Calculated properties

Calculations on Ta2Ni2SrO7 (I4/mmm) with PBE+U yield a formation energy of -2.5 eV/atom.
With PBE, we obtain for NiAgLa (P-6m2) a formation energy of -0.2 eV/atom.
With r2SCAN+SOC, we obtain for PbCdTe2 (P-4m2) (remark: doubtful: it includes the strain energy of another functional's geometry) a formation energy of -0.3 eV/atom.
Calculations on CdZnSeTe (R3m) with LDA yield a formation energy of -0.5 eV/atom.
Calculations on Nb2HfCN2 (C2/m) with PBEsol yield a formation energy of -1.3 eV/atom.
Calculations on Mo3NbSe8 (Pmm2) with r2SCAN+D3(BJ) yield a formation energy of -0.8 eV/atom.
Calculations on beta-Sb2Te3 (C2/m) with PET-OMAD-S+D3(BJ) (machine-learned potential) yield a formation energy of -0.1 eV/atom. As measured, Sb2Te3 (rhombohedral, R-3m) has a formation enthalpy of -56.5 kJ/mol (298 K).
With PW91, we obtain for LaBi2AlO6 (R3) a formation energy of -2.1 eV/atom.
With PET-OMAD-S+D3(BJ) (machine-learned potential), we obtain for Ga4NPAs2 (Ama2) a formation energy of -0.3 eV/atom.
Calculations on YScGaN3 (Cmmm) with PET-OMat-S (machine-learned potential) yield a formation energy of -1.1 eV/atom.
Calculations on Hf4RuN5 (I4/mmm) with PBEsol (remark: doubtful: it includes the strain energy of another functional's geometry) yield a formation energy of -1.5 eV/atom.
With RPBE, we obtain for AgCdPO4 (Cmcm) (remark: doubtful: it includes the strain energy of another functional's geometry) a formation energy of -1.3 eV/atom.
Calculations on ZrSiO4 (P-421m) with LAK yield a formation energy of -3.1 eV/atom. When ZrSiO4 (I41/amd) is measured, the formation enthalpy is -2024 kJ/mol (298 K, NIST-JANAF thermochemical tables).
Calculations on Al3N2P (P3m1) with LAK yield a formation energy of -1.0 eV/atom.
With rev-vdW-DF2, we obtain for ReNbW2S8 (P3m1) (remark: doubtful: it includes the strain energy of another functional's geometry) a formation energy of -0.9 eV/atom.
With PBE, we obtain for GaAuSe2 (P3m1) (remark: doubtful: it includes the strain energy of another functional's geometry) a formation energy of -0.2 eV/atom.
Calculations on ordered Ta0.5Nb0.5WO4 (Pm) with r2SCAN yield a formation energy of -2.4 eV/atom.
Calculations on In4CuAu (I422) with PBE yield a formation energy of -0.1 eV/atom.
Calculations on InCuAg2Au (R3m) with LDA (remark: doubtful: it includes the strain energy of another functional's geometry) yield a formation energy of 0.1 eV/atom.
With PBEsol, we obtain for In2Ni3Pd (P-6m2) a formation energy of -0.1 eV/atom.
Calculations on Ni4Sb3S5 (R3) with r2SCAN yield a formation energy of -0.3 eV/atom.
With revTPSS, we obtain for TiHfAl4C5 (R3m) (remark: doubtful: it includes the strain energy of another functional's geometry) a formation energy of -0.5 eV/atom.
With PBEsol, we obtain for GePb2O6 (C2) a formation energy of -1.1 eV/atom.
Calculations on VTiGe2Si2 (F222) with AM05 yield a formation energy of -0.5 eV/atom.